Q: What does r2SCAN+U give for mcconnellite (CuCrO2)?
A: The magnetization M is 0.0 μB per atom.

Q: What does r²SCAN give for As1 Li1 Se2 (Cc)?
A: The formation enthalpy is -0.6 eV/atom.

Q: What does r²SCAN give for CoCr2Se4 (Fd-3m)?
A: The magnetization M is 0.4 μB per atom.

Task: estimate the DD-r2SCANH with spin-orbit coupling result for BaZn(O2)2 (I-42d).
Answer: DD-r2SCANH minimum direct gap minus fundamental gap 0.17 eV

Task: estimate the r2SCAN+U result for Ge1 O4 V2 (Fd-3m).
Answer: maximum local magnetic moment 2.16 μ_B, magnetisation μ_0M 0.00 T and energy advantage of parallel spin alignment over the best alternative arrangement -277 meV per magnetic atom

Task: estimate the r2SCAN+U+rVV10 result for lutetium fluoride (LuF3) (R-3c).
Answer: computed minimum vertical gap between the valence and conduction bands 6.73 eV

Q: What does r²SCAN give for Os6GaB3 (P-6m2) (no spin)?
A: The formation enthalpy is -0.1 eV/atom.

Q: What does r²SCAN give for cotunnite-type CaH2 (Pnma)?
A: The formation enthalpy is -0.7 eV/atom.
When CaH2 (Pnma) is measured, the formation enthalpy is -181 kJ/mol, or -0.627 eV/atom.